## WCu2P2Cl2, Va_P (q = 0) defect in a sheet, periodic cell with 28 atoms
PBEsol0 results
remark: doubtful
ionization energy: 5.24 eV

## yttrium tantalate (YTaO4) [#4]
MACE-MPA-0 (machine-learned potential) results
volume: 12.3 Å³/atom
experimental value: YTaO4 (P2/c): volume 12.21 Å³/atom (diffraction)

## CrMo2TiB4 [#38], N_i (q = 0) defect, 24-atom supercell, referenced to the pure elements
DFT (PBE) results
formation energy: 2.32 eV

## arsenopyrite (iron arsenic sulfide)
DFT (PBEsol) results
mean distance from As to its 4 nearest neighbours: 2.373 Å

## Sc2CO(10-10) surface [#166], film thickness 5.6 Å
DFT (PBEsol) results
surface energy: 2.84 J/m2

## Zn5CdS2Se4 [R3]
Stillinger-Weber (force field) results
elastic Debye temperature: 307.6 K

## Ga2AlP3 [P3m1], neutral Al vacancy (site 2 of 2), 48-atom cell
DFT (PBEsol) results
mean outward shift of the defect site's first shell of neighbours: -0.129 Å
largest shift of a host atom: 0.146 Å

## Si2CGe(100) surface [#31], film thickness 10.0 Å
DFT (PBE) results
electron affinity: 4.46 eV

## NiCoSi2 [#4]
r²SCAN+rVV10 results
density of states within about 0.2 eV of the Fermi level: 0.385 states/eV per atom

## Hf4N3 [R3m], neutral N vacancy (site 1 of 3), 28-atom cell, Hf-rich
DFT (r2SCAN) results
remark: doubtful: it includes the strain energy of another functional's geometry
formation energy: 0.10 eV

## CaGaGeH [P3m1], (11-20) surface, 6.2 Å film
DFT (LDA) results
remark: doubtful: it includes the strain energy of another functional's geometry
surface energy: 1.03 J/m2

## L12 PtFe3(111) surface [#221], film thickness 6.5 Å
DFT (r2SCAN) results
net magnetic moment: 2.35 μB/atom